DFT results

- rhombohedral diantimony tritelluride (R-3m, #166): rev-vdW-DF2 average volume per atom 32.7 Å³ per atom; vs measured: volume 31.24 Å³/atom (diffraction)
- Tl2BaSnTe4 (Ama2, #40): r2SCAN+rVV10 average volume per atom 35.4 Å³ per atom
- LiOsAlH6 (R3, #146): HSE06 computed E_g (direct) 4.26 eV, theoretical density 4.53 g/cm³
- NaSrCa2Nb4O12 (Pmmn, #59): r2SCAN, from the optical spectrum free-carrier plasma frequency ω_p 4.09 eV
- As2O2S (P1): r2SCAN+rVV10 bulk elastic modulus 12 GPa
- Si3Se2S4 (Fdd2, #43): r2SCAN+rVV10 computed E_g 2.92 eV
- LiGaGe2N4 (I-4, #82): r2SCAN theoretical density 5.29 g/cm³, decomposition energy ΔE_d (compound minus competing phases) 7 meV per atom, atomization energy per atom 4.41 eV/atom
- rhodium orthovanadate (RhVO4) (Cc, #9): r2SCAN+U bulk elastic modulus 155 GPa